Computed values

| formula | symmetry | method | result | experiment |
|---|---|---|---|---|
| monoclinic Lu4Y2O9 | C2/m | r2SCAN+rVV10 | net spin moment 0.0 μB/atom | - |
| monoclinic Te2IBr | C2/m | r2SCAN+D4 | formation energy per atom -0.2 eV atom⁻¹ | - |
| rhombohedral Be3N2 | R3m | r2SCAN+rVV10 | calculated energy band gap 3.4 eV | Be3N2 (Ia-3): band gap 3.8 eV (film, ellipsometry) |
| orthorhombic NaGeBr3 | Cmcm | r2SCAN+rVV10 | calculated density 4.13 g/cm3; ΔE vs. competing phases 27 meV/atom; energy of cohesion 2.96 eV atom⁻¹ | - |
| monoclinic Na3ScThO5 | Cm | HSE | calculated smallest direct gap 5.78 eV | - |